DFT results

formula & symmetry & system & theory & remark & result & measured \\
\hline
ordered Mg0.8Zn0.2O & R-3m, No. 166 & under 12 GPa pressure & DFT (PBEsol) & without LO-TO splitting & highest Γ-point phonon frequency 715 cm-1 & - \\
MgBaO2 & Cmcm, No. 63 & - & DFT (PBEsol) & - & static dielectric constant ε0 19.2 & - \\
rhombohedral V2O3 & - & (10-10) plane strained biaxially by -1% & DFT (r2SCAN) & doubtful & mean atomic volume 10.0 Å^3/atom & unstrained V2O3 (R-3c): volume 9.86 Å³/atom (diffraction) \\
Nb4B2SnTe & P-6m2, No. 187 & +1.2% [11-20] uniaxial strain & MACE-MPA-0 (machine-learned potential) & - & frequency of the lowest Γ-point optical mode (negative values denote imaginary frequencies) 75.36 cm-1 & - \\
ScFrS2 & P63/mmc, No. 194 & - & AM05+SOC & - & reciprocal of the direction-averaged inverse hole effective mass 0.490 mₑ & - \\
TeSeO6 & R32, No. 155 & 2/2 superlattice & PET-MAD-S 1.6 (machine-learned potential) & - & bulk modulus 132 GPa & - \\
RhNaRb2F6 & Fm-3m, No. 225 & - & PBEsol+DMFT & - & maximum PM-phase persistent d-shell moment 0.030 μ_B; maximum instantaneous local moment of a d shell 0.788 μ_B & - \\
K2RbScI6 & R3 & - & r2SCAN0 & - & mean atomic volume 47.0 Å^3/atom & - \\
SrIn5Pd2 & Immm & - & DFT (PBEsol) & - & mean atomic volume 23.0 Å^3/atom & - \\
CaMgZn2Al & I-4m2 & - & DFT (r2SCAN) & - & crystallographic density Dx 3.582 g/cm3; a 4.283 Å; average distance from the Zn site to its 5 nearest neighbors 2.620 Å & - \\
ZnCuAgGeSe4 & I-4, No. 82 & - & DFT (r2SCAN) & - & me* 0.06 mₑ & - \\
Hf2CrN3 & Immm & +0.75% biaxial strain in the (001) plane & MACE-MPA-0 (machine-learned potential) & - & frequency of the lowest Γ-point optical mode (negative values denote imaginary frequencies) 102.3 cm-1 & - \\
RuZrLiAs & F-43m, No. 216 & - & DFT (PBEsol) & - & elastic modulus C44 87.46 GPa; ν_VRH 0.317; aggregate compressional wave velocity VP 5.585 km/s; speed of sound (shear waves, polycrystal) 2.893 km/s; Debye temperature from elastic wave velocities 394.1 K & - \\
MgHgTe2 & Pmn21 & - & DFT (LDA) & without LO-TO splitting & highest Γ-point phonon frequency 267 cm-1 & - \\
Nb2Mg2O7 & C2/m, No. 12 & - & DFT (PBEsol) & without LO-TO splitting & highest Γ-point phonon frequency 909 cm-1 & - \\
Al2PAs & R3m & +0.75% biaxial strain in the (0001) plane & PET-OMat-S+D3(BJ) (machine-learned potential) & - & mean atomic volume 21.7 Å^3/atom & - \\
AlRhCuNb & P4mm, No. 99 & - & HISS+SOC & - & calculated energy gap 0.00 eV & - \\
Pd4S & P-421c, No. 114 & +1.2% [100] uniaxial strain & DFT (PBEsol) & - & frequency of the lowest Γ-point optical mode (negative values denote imaginary frequencies) 63.00 cm-1 & - \\
Pd2PtHf & P4/mmm, No. 123 & - & vdW-DF2 & - & mean atomic volume 17.5 Å^3/atom & - \\
Be3CdSe3Te & R3m, No. 160 & - & DFT (r2SCAN) & - & mean atomic volume 21.3 Å^3/atom & - \\
Zn2KBSe3Cl2 & R32, No. 155 & - & DFT (r2SCAN) & - & me* 1.51 mₑ & - \\
ReCsCl6 & R-3, No. 148 & - & DFT (PBEsol) & - & elastic modulus C13 5.45 GPa; elastic modulus C33 25.31 GPa; elastic modulus C44 3.87 GPa; maximum site-projected spin moment 1.248 μ_B; ν_VRH 0.308; aggregate compressional wave velocity VP 2.060 km/s & - \\
Ga6PAs3Sb2 & P3m1, No. 156 & - & hybrid DFT (HSE06) & - & calculated smallest valence-to-conduction band gap at the same k-point 0.156 eV & - \\
Mo2TiZrN2 & Pm, No. 6 & - & DFT (PBEsol) & - & N(E) within ~0.2 eV of EF 0.560 states/eV per atom; shear modulus (VRH average) 128.0 GPa; Hill-averaged Young's modulus 328.9 GPa; Drude plasma energy ħω_p averaged over directions 4.121 eV; orientation-averaged ρλ product 12.00 10⁻¹⁶ Ω m²; ν_VRH 0.285 & - \\